CaNi2Ga in P63/mmc
functional: HSE
N(E) within ~0.2 eV of EF: 0.469 states/eV per atom

orthorhombic TiSn2 in Fddd, No. 70
functional: HSEsol
N(E) within ~0.4 eV of EF: 0.477 states/eV per atom

tetragonal CuNiO2 in I4_122, No. 98
functional: r²SCAN
unit cell dimension a: 4.022 angstrom
c: 10.07 angstrom
theoretical density: 6.290 g/cc
average nearest-neighbour interatomic distance: 1.885 angstrom
minimum first-shell distance around O: 1.870 angstrom
maximum first-shell O–neighbour separation r_max: 1.929 angstrom

orthorhombic Mg2AsN3 in Cmc2_1, No. 36, [100], [001] shear strain component = +1.12%
functional: DD-r²SCANH
computed smallest direct gap: 5.046 eV
median photon energy hν for optical transitions: 10.32 eV

Co6PdPt3Ni4 in P1
functional: GGA-PBEsol
ΔEf: -0.04 eV per atom

rhombohedral Al6Si5 in R-3c, No. 167
functional: HSE12
computed smallest direct gap: 1.491 eV

orthorhombic Mn2HfTeO8 in Cmmm, No. 65, FM spin arrangement
functional: HSE
computed Eg: 0.00 eV

cubic V7Ru in Im-3m, No. 229
functional: HISS
remark: without LO-TO splitting
highest-frequency Γ mode without LO–TO splitting: 299 1/cm

cubic MnTe2 (manganese ditelluride) in Fd-3m, No. 227
functional: rev-vdW-DF2
remark: doubtful: differences from other cells or methods may come from unequal k-meshes, smearings or other settings
degree of spin polarisation around EF: -10.76 %

monoclinic Ag7Pb3 in C2/m, No. 12
functional: GGA-PBEsol
N(E) within ~0.2 eV of EF: 0.320 states/eV per atom
Hill shear modulus: 15.30 GPa
Young's modulus (Voigt–Reuss–Hill average): 43.15 GPa
polycrystalline Poisson's ratio ν (Hill average): 0.410
longitudinal sound velocity vl (polycrystalline): 2.961 km/s
polycrystalline transverse sound velocity: 1.157 km/s

α-PbO in P4/nmm
functional: PBE0-1/3
computed Eg: 3.00 eV
measured: band gap 1.9 eV (tetragonal, indirect)

pre-perovskite lead titanate, at 20 GPa
functional: r²SCAN
reciprocal of the direction-averaged inverse hole effective mass: 0.807 m_e

monoclinic Cs6H4ClF in C2/m, No. 12
functional: r²SCAN+D3(BJ)
computed smallest direct gap: 3.294 eV

triclinic C12H16Cl2CuN4O2 in P-1, No. 2
functional: r²SCAN+D3(BJ)
unit cell dimension a: 3.754 angstrom
length of lattice vector b: 7.888 angstrom
c: 12.21 angstrom
theoretical density: 1.768 g/cc
average nearest-neighbour interatomic distance: 1.228 angstrom
measured: a = 3.802, b = 8.014, c = 12.261 Å (single crystal, 123 K, single-crystal X-ray diffraction, on the paper's own axes)

trigonal Se in P3221
functional: rev-vdW-DF2
remark: doubtful: it relaxed to a cell whose proportions differ from the given one's by over 8%
c33: 92.70 GPa
c44: 33.74 GPa
polycrystalline Poisson's ratio ν (Hill average): 0.234
measured: C33 74.1 GPa (hexagonal, single crystal, 300 K), C44 18.3 GPa (single crystal), Poisson's ratio 0.27 (trigonal, isotropic value calculated from elastic data)

Sn2BiSbTe5 in P1
functional: TM
remark: doubtful: it includes the strain energy of another functional's geometry
ΔEf: -0.19 eV per atom

monoclinic Cd3Zn2STe4 in Cm, No. 8, at 3 GPa
functional: HSE
maximum first-shell Te–neighbour separation r_max: 2.793 angstrom
relative change in volume ΔV/V0: -5.632 %

trigonal Ti3Ir2Cu in P-3m1, No. 164
functional: GGA-PBEsol
volume per atom: 14.4 Å3/atom

D022 NbAl3 in I4/mmm
functional: MVS
N(E) within ~0.2 eV of EF: 0.161 states/eV per atom
mean Fermi speed: 3.297 10⁵ m/s

rhombohedral Co2Cu4Al in R3m, No. 160
functional: r²SCAN
net magnetization: 0.50 Bohr magnetons per atom

NiPdIn2 in Pmmm, P4/mmm order
functional: HSE
computed Eg: 0.00 eV

B1 magnesium sulfide
functional: AM05
volume per atom: 17.4 Å3/atom
measured: volume 17.61 Å³/atom (diffraction)

tetragonal FePt4Co4 in I4/mmm, No. 139
functional: GGA-PBEsol
theoretical density: 15.53 g/cc
average nearest-neighbour interatomic distance: 2.526 angstrom
unit cell dimension a: 7.835 angstrom
c: 3.734 angstrom
mean bond length between the Co site and its 12 nearest neighbours: 2.605 angstrom

cubic Li3GaN2 (lithium gallium nitride) in Ia-3, No. 206, ε_biax = -3% in the (110) plane
functional: WC
reciprocal of the direction-averaged inverse hole effective mass: 0.707 m_e